First-principles data

PBE run on In2GaP2Sb (I4mm) finished: volume per atom = 22.9 A^3/atom
PBEsol run on NiAl2 (I4/mmm) finished: volume per atom = 13.2 A^3/atom
PBEsol run on wolframite nickel tungstate, (001)-layered antiferromagnetic order finished: volume per atom = 10.4 A^3/atom [measured: NiWO4 (P2/c): volume 10.65 Å³/atom (diffraction)]
EAM (force field) run on Co1 Cu7 (Pmmm) finished: volume per atom = 11.7 A^3/atom
MACE-MPA-0 (machine-learned potential) run on Pt5SbSi (P4/mmm) finished: volume per atom = 16.4 A^3/atom
MACE-MPA-0 (machine-learned potential) run on Co8 Ir1 Rh1 (P3m1), ε_biax = -0.75% in the (0001) plane finished: volume per atom = 11.8 A^3/atom
PBE+U run on ordered Cd0.5Zn0.5O (P3m1), under 10 GPa pressure finished: volume per atom = 13.1 A^3/atom
MACE-MPA-0 (machine-learned potential) run on SrCaCu2Se4 (P4/mmm) finished: volume per atom = 24.3 A^3/atom
PBE+U run on Li1 Mn3 Na1 O7 (Fmmm) finished: volume per atom = 10.5 A^3/atom
PBEsol run on Ge1 O4 Y2 (I4/mmm) finished: volume per atom = 13.1 A^3/atom
PET-OMAD-S (machine-learned potential) run on As3 Ga1 In2 (P3m1) finished: volume per atom = 26.4 A^3/atom
PBEsol run on Fe2 Mn1 Ni5 Pd4 (Pmm2) finished: volume per atom = 12.3 A^3/atom
PBEsol run on Al1 B4 Cr3 (Pmmm), +3% uniaxial strain parallel to [010] finished: volume per atom = 8.7 A^3/atom [measured: unstrained Al1 B4 Cr3 (Pmmm): volume 8.83 Å³/atom (diffraction)]
PBE run on Al1 In1 O3 (Pm-3m) finished: volume per atom = 10.3 A^3/atom
PBEsol run on Al2 O5 Zn2 (P63/mmc), under 12 GPa pressure finished: volume per atom = 9.7 A^3/atom
PBEsol run on Al1 As1 B1 N1 (R3m), ε_biax = -1.5% in the (0001) plane finished: volume per atom = 12.1 A^3/atom